Simulation summary

According to PBE, GaAlO<sub>3</sub> (R3c) (-2% strain applied along the [0001] axis) has a calculated bandgap energy of 3.71 eV. Measurements on GaAlO3 (alloy, R-3c) find a band gap of 6.45 eV (film, XPS energy-loss onset).
According to HSE06, Al<sub>7</sub>GaN<sub>4</sub>P<sub>4</sub> (Pm) (+3% [010]/[001] shear strain) (remark: doubtful: the step to a band edge, which was taken from another method's bands, may not hold here) has a calculated lowest direct band-gap energy E<sub>dir</sub> of 0.418 eV.